tetragonal La₂MgZn [P4/mmm] by DFT-r2SCAN → atomic volume 28.7 A^3/atom
monoclinic Ge₂Si₃ [Cm] by GFN1-xTB (tight binding) → atomic volume 22.8 A^3/atom
cubic ZnCd₃O₄ [Pm-3m] by DFT-PBEsol → atomic volume 12.4 A^3/atom
Na2LiTe3 [Cmcm] by DFT-PBEsol → atomic volume 29.2 A^3/atom
tetragonal Al₃As₂Bi [I-4m2] by DFT-PBEsol → atomic volume 25.6 A^3/atom
wurtzite CdTe [P63mc] by SevenNet-0 (machine-learned potential) → atomic volume 36.4 A^3/atom; vs experiment: CdTe (F-43m): volume = 34.01 Å³/atom (diffraction)
monoclinic NaLiTiCoO₄ [Cm] by DFT-PBE → atomic volume 10.2 A^3/atom
La4Au2CuAgAl12 [I4mm] by PET-OMat-S (machine-learned potential) → atomic volume 20.8 A^3/atom
fcc titanium by DFT-PBEsol → atomic volume 16.6 A^3/atom; vs experiment: Ti (P63/mmc): volume = 17.66 Å³/atom (diffraction)
orthorhombic WMo₂ [Fmmm] by DFT-PBE → atomic volume 16.0 A^3/atom
monoclinic SnSi₄ [C2/m] by GFN1-xTB (tight binding) → atomic volume 23.6 A^3/atom
cubic Y₃BiSe₄ [Pm-3m] by DFT-PBEsol → atomic volume 24.6 A^3/atom
CoFe [Imma] by DFT-PBE → atomic volume 11.5 A^3/atom; vs experiment: CoFe (Pm-3m): volume = 11.66 Å³/atom (diffraction)
trigonal Ni₂In₃ [P-3m1] by PET-OMAD-S (machine-learned potential) → atomic volume 17.4 A^3/atom; vs experiment: volume = 17.65 Å³/atom (diffraction)
orthorhombic Ba₈Bi₂AsP [Amm2] by MACE-MPA-0 (machine-learned potential) → atomic volume 41.5 A^3/atom
tetragonal CdCl₂ (cadmium dichloride) [P-4m2] by DFT (LDA) → atomic volume 25.3 A^3/atom; vs experiment: CdCl2 (R-3m): volume = 24.94 Å³/atom (diffraction)
monoclinic Sn₂Ge₃SiN₈ [Pm] by DFT-PBE → atomic volume 13.6 A^3/atom
hexagonal CaMgCuS₃ [P-62m] by BLYP → atomic volume 22.4 A^3/atom
triclinic CdHg₃Zn₂Te₆ [P1] by DFT-PBEsol → atomic volume 32.0 A^3/atom
HfTiN2 [P4/mmm] by DFT-PBEsol → atomic volume 10.4 A^3/atom
TaNbP2 [Cm] by DFT-PBE → atomic volume 15.9 A^3/atom
rock-salt calcium monoselenide [Fm-3m] by SevenNet-0 (machine-learned potential) → atomic volume 26.5 A^3/atom
rhombohedral CdZn₃S₃Se [R3m] by r²SCAN+rVV10 → atomic volume 21.5 A^3/atom
WPdGe [P-62m] by DFT-PBEsol → atomic volume 14.9 A^3/atom
rhombohedral Bi2Se3 [R-3m] by DFT (LDA) → atomic volume 27.3 A^3/atom; vs experiment: volume = 28.38 Å³/atom (diffraction)
trigonal HfTiTaN₃ [P3m1] by PET-OMAD-S (machine-learned potential) → atomic volume 10.4 A^3/atom
WMoGe2Si2 [C2/m] by PET-MAD-S 1.6 (machine-learned potential) → atomic volume 14.1 A^3/atom
Mg4SiGe [P4/mmm] by DFT-PBE → atomic volume 21.8 A^3/atom
orthorhombic Li₄AgCl₃Br₂ [Immm] by PET-MAD-S 1.6 (machine-learned potential) → atomic volume 19.5 A^3/atom
orthorhombic CaZn₂Si₂ [Imm2] by SevenNet-0 (machine-learned potential) → atomic volume 18.5 A^3/atom
Y3BiCl12 [Im-3m] by DFT (LDA) → atomic volume 35.2 A^3/atom
rhombohedral TiVC₂ [R-3m] by PET-OMat-S (machine-learned potential) → atomic volume 9.6 A^3/atom